| Formula | Symmetry | System | Method | Remark | Result | experiment |
|---|---|---|---|---|---|---|
| Mn3N2 | R-3c, No. 167 | - | AM05 | - | D(E) averaged from about 0.2 eV below to about 0.2 eV above EF 0.945 states/eV per atom; spin polarisation in the vicinity of the Fermi level -28.97 %; maximum local spin moment 1.923 μB | Mn3N2 (I4/mmm): ordered moment 3.4 μB (for Mn, 11 K, neutron powder diffraction) |
| Nb8Ta3AlMo4 | Pm-3m | - | r²SCAN | - | D(E) averaged from about 0.4 eV below to about 0.4 eV above EF 0.874 states/eV per atom | - |
| Al2Ni3Pt4 | C2/m, No. 12 | neutral Al-on-Ni antisite defect (next to 3 Al, 3 Ni and 6 Pt), 36-atom cell | r²SCAN | - | D(E) averaged from about 0.4 eV below to about 0.4 eV above EF 0.850 states/eV per atom | - |
| Au2Co3Ta2 | R-3m, No. 166 | (0001) surface plane, 19.9 Å film | r²SCAN | doubtful: the cells may be in different spin or electronic states, so their differences needn't come from the stated change | D(E) averaged from about 0.2 eV below to about 0.2 eV above EF 0.746 states/eV per atom | - |
| Ga3V2NbF18 | P-1, No. 2 | - | WC | - | hole eff. mass (directional harmonic avg.) 0.776 m_e | - |
| Ta2NbC3 | P-3m1 | - | optB88-vdW | doubtful: it includes the strain energy of another functional's geometry | formation energy per atom -0.7 eV/atom | - |
| BiZn2Y5 | I4/mcm, No. 140 | - | optPBE-vdW | - | D(E) averaged from about 0.4 eV below to about 0.4 eV above EF 0.991 states/eV per atom | - |
| Sn2Pb3SSe4 | I4/mmm, No. 139 | neutral vacant Pb site (next to 4 S and 2 Se), 30-atom cell | HSE06 | - | calculated HOMO-LUMO gap 0.000 eV | - |
| HfCu2Rb2Te4 | C222, No. 21 | - | r2SCAN+D3(BJ)-ATM | - | calculated largest Eg near the Fermi energy 1.648 eV; calculated HOMO-LUMO gap 1.648 eV | - |
| monoclinic MoZnO4 | - | (110) surface plane, 7.2 Å film | TASK | - | calculated electronic band gap 3.3 eV | bulk MoZnO4 (wolframite, P2/c): band gap 3.22 eV |
| CrRb2Cl4 | I4/mmm, No. 139 | (001) surface plane, 7.9 Å film | PBEsol+DMFT | - | maximum long-time d-shell magnetic moment in the paramagnetic phase 3.926 μB; maximum short-time (τ = 0) d-shell moment 3.980 μB | - |
| Zr2Ti3C2N3 | C2/m, No. 12 | - | MACE-MPA-0 (machine-learned potential) | without LO-TO splitting | highest phonon wavenumber at q = 0 (without LO–TO splitting) 601 cm⁻¹ | - |
| AlAuS2 | P42/m, No. 84 | (101) surface plane, 8.3 Å film | r2SCAN+SOC | doubtful: it includes the strain energy of another functional's geometry | surface energy σ 0.4 J/m2 | - |
| M-TaYO4 | C2/c, No. 15 | Cd on the Ta site, 1 in 4 | DD-RSH-CAM | - | calculated largest Eg near the Fermi energy 2.422 eV; calculated HOMO-LUMO gap 1.148 eV; total magnetic moment per cell 3 μB; maximum local spin moment 0.768 μB | undoped TaYO4 (C2/c): band gap 5.0 eV (transmittance) |
| VMo2ZrS8 | Pmm2, No. 25 | - | r2SCAN+D3(BJ) | - | length of lattice vector a 3.255 angstrom; cell length b 12.11 angstrom; c lattice constant 5.697 angstrom | - |
| Cr4V3 | R3m, No. 160 | - | r²SCAN | - | formation energy per atom 0.1 eV/atom | - |
| Sc2SiSe | R-3m, No. 166 | - | PET-OMat-S (machine-learned potential) | - | volume per atom 21 A^3/atom | - |
| Ga5AuTe8 | P-42m, No. 111 | - | SG4 | - | K0 35 GPa | - |
| BiSr2F2 | I4/mmm, No. 139 | (101) surface plane, 11.6 Å film | PBEsol | - | surface energy σ 0.6 J/m2 | - |
| AgRu | R-3m | (11-20) surface, 5.4 Å film | CHGNet 0.3.0 (machine-learned potential) | - | surface energy σ 1.0 J/m2 | - |
| Ag5Cu2 | I4/mmm | Mg substituting for Ag (site 3 of 3), 1 in 25 | r²SCAN | - | average distance from the dopant site to its 12 nearest neighbors 2.903 angstrom; atomic volume change ΔΩ/Ω0 0.145 % | - |
| Al2InScN4 | C2/m, No. 12 | - | TM | - | calculated electronic band gap 2.0 eV | - |
| AuMgSr2 | - | (110)-cut slab, about 8 Å thick (on the ordered crystal's own axes), with Pt for the outermost Au | r²SCAN | - | calculated electronic band gap 0.0 eV | - |
| Au2MgCa | - | (10-10)-cut slab, about 9 Å thick (on the ordered crystal's own axes), with Cu for the outermost Au | HSEsol | - | E_vac − EF 3.1 eV | - |